Simulation summary

Sr2Bi2O2Te3 (space group C2/m, monoclinic)
functional: HSE06
calculated least direct gap: 1.63 eV
calculated band gap with spin-orbit coupling: 0.84 eV
calculated least direct gap with spin-orbit coupling: 0.84 eV

CdZnGe2As4 (space group I-4, tetragonal)
functional: GW (G0W0@r²SCAN)
calculated least direct gap: 0.63 eV
quasiparticle weight at valence top: 0.74
quasiparticle weight at conduction bottom: 0.75
calculated band gap with spin-orbit coupling: 0.55 eV
calculated least direct gap with spin-orbit coupling: 0.55 eV

C16H12Br2N4O (space group Fdd2, orthorhombic)
functional: r²SCAN+rVV10
calculated least direct gap: 3.16 eV

Rb3In3RhO8 (space group R-3m)
functional: r2SCAN
calculated least direct gap: 0.23 eV

NaAlSi3O8 (space group Pc, monoclinic)
functional: HSE06
calculated least direct gap: 6.94 eV
calculated band gap with spin-orbit coupling: 6.94 eV

Ca2MgTaO6 (space group P21/c, monoclinic)
functional: HSE06
calculated least direct gap: 0.28 eV

TlFeCr2O8 (space group C2/m, monoclinic)
functional: HSE06
calculated least direct gap: 2.97 eV
calculated band gap with spin-orbit coupling: 2.94 eV

HgBF4 (space group C2/m, monoclinic)
functional: HSE06
calculated least direct gap: 4.54 eV
calculated band gap with spin-orbit coupling: 4.14 eV
calculated least direct gap with spin-orbit coupling: 4.53 eV

KNaAgSb (space group P21/m, monoclinic)
functional: r²SCAN+rVV10
calculated least direct gap: 1.44 eV
calculated band gap with spin-orbit coupling: 1.04 eV

Cs3Pb2PaTe6 (space group C2/m, monoclinic)
functional: HSE06
calculated least direct gap: 2.01 eV
calculated band gap with spin-orbit coupling: 1.82 eV
calculated least direct gap with spin-orbit coupling: 1.83 eV

C9H10NO12Pr (space group P-1)
functional: r²SCAN+rVV10
remark: 4f levels left out
calculated least direct gap: 3.38 eV

NiPuF6 (space group R-3, rhombohedral)
functional: HSE06
calculated least direct gap: 3.59 eV

Rb3Ce2InSe6 (space group C2/m, monoclinic)
functional: r²SCAN+rVV10
calculated least direct gap: 0.33 eV

MnTaO4 (space group C2/m)
functional: HSE06
calculated least direct gap: 3.33 eV
calculated band gap with spin-orbit coupling: 2.85 eV

K2Fe2Cl7 (space group C2/m, monoclinic)
functional: HSE06
calculated least direct gap: 1.29 eV

CsLiTlSb (space group R3m, rhombohedral)
functional: HSE06
calculated least direct gap: 1.20 eV
calculated band gap with spin-orbit coupling: 0.56 eV
calculated least direct gap with spin-orbit coupling: 0.85 eV

Zr2WO4(PO4)2 (space group Pbcn)
functional: HSE06
calculated least direct gap: 5.30 eV
calculated band gap with spin-orbit coupling: 5.28 eV
calculated least direct gap with spin-orbit coupling: 5.29 eV

C6H10MnN8O (space group P-1, triclinic)
functional: HSE06
calculated least direct gap: 2.57 eV

β-MgMoO4 (space group C2/m, monoclinic)
functional: GW (G0W0@r²SCAN)
calculated least direct gap: 6.55 eV
quasiparticle weight at valence top: 0.76
quasiparticle weight at conduction bottom: 0.80
calculated band gap with spin-orbit coupling: 6.50 eV
calculated least direct gap with spin-orbit coupling: 6.54 eV
measured: band gap 4.97 eV (single crystal, optical absorption edge)

Ho2Se3 (space group Fddd, orthorhombic)
functional: HSE06
remark: 4f levels left out
calculated least direct gap: 2.00 eV

rhombohedral CsGeBr3 (space group R3m, rhombohedral)
functional: HSE06
calculated least direct gap: 1.53 eV
calculated band gap with spin-orbit coupling: 1.48 eV

K2LaReO6 (space group Fm-3m, cubic)
functional: HSE06
calculated least direct gap: 2.93 eV
calculated band gap with spin-orbit coupling: 2.88 eV
calculated least direct gap with spin-orbit coupling: 2.91 eV

Ba3Dy2O5Cl2 (space group I4/mmm, tetragonal)
functional: HSE06
remark: 4f levels left out
calculated least direct gap: 5.09 eV

Cs3FeSe3 (space group Cmce)
functional: HSE06
calculated least direct gap: 2.41 eV